Calculated properties

N-niobium pentoxide by r²SCAN, of the electrons alone, at long wavelengths => refractive index (RI) 2.210, optical anisotropy Δn 0.129; vs observed: Nb2O5 (B, C2/c): refractive index = 2.64 (at 632.8 nm)
FeTiS [F-43m] by r²SCAN, of the electrons alone => refractive index (RI) 4.355, optical anisotropy Δn 0.000
zirconium vanadate [#58] by r²SCAN, of the electrons alone, at long wavelengths => refractive index (RI) 1.932, optical anisotropy Δn 0.023
K₂Pd₃Te₄ [#166] by r²SCAN, of the electrons alone => refractive index (RI) 2.860, optical anisotropy Δn 0.129
AuLiS₂ [#12] by r²SCAN, of the electrons alone => refractive index (RI) 3.166
CdF₆Pb₂ [#164] by r²SCAN, of the electrons alone, at long wavelengths => refractive index (RI) 1.748, optical anisotropy Δn 0.006; vs observed: CdF6Pb2 (alloy, Fm-3m): refractive index = 1.7049 (at 632.8 nm, 293 K, prism refractometer)
Lu2Mo3O12 [Pbcn] by r²SCAN, of the electrons alone, at long wavelengths => refractive index (RI) 1.705, optical anisotropy Δn 0.025
BiAl(BO3)2 [R-3c] by r²SCAN, of the electrons alone, at long wavelengths => refractive index (RI) 1.977, optical anisotropy Δn 0.095
lithium hydrosulfide [#9] by r²SCAN, of the electrons alone, at long wavelengths => refractive index (RI) 1.730, optical anisotropy Δn 0.008
Br₃CaISr [#4] by r²SCAN, of the electrons alone, at long wavelengths => refractive index (RI) 1.840, optical anisotropy Δn 0.021
Ac₂F₂Ge [#164] by r²SCAN, of the electrons alone, at long wavelengths => refractive index (RI) 2.911, optical anisotropy Δn 0.718
Li2SiF6 [P312] by r²SCAN, of the electrons alone, at long wavelengths => refractive index (RI) 1.386, optical anisotropy Δn 0.014